Calculated properties

With PBEsol, we obtain for NiNb5 (space group #65) (biaxially strained by -2% in the (001) plane) (remark: without LO-TO splitting) a top optical phonon of 256 cm-1.
With PBEsol, we obtain for ZrRbKClI3Br2 (space group #1) (remark: doubtful) a mean electron mass of 1.25 m_e.
Calculations on ScRhAu4 (space group C2/m) with PBEsol (remark: without LO-TO splitting) yield a top optical phonon of 224 cm-1.
With PBEsol, we obtain for hexagonal CrSi2 (biaxially strained by -0.5% in the (0001) plane) a volume of 11.5 Å³/atom. In experiments on unstrained CrSi2 (P6422), the volume is 12.02 Å³/atom (diffraction).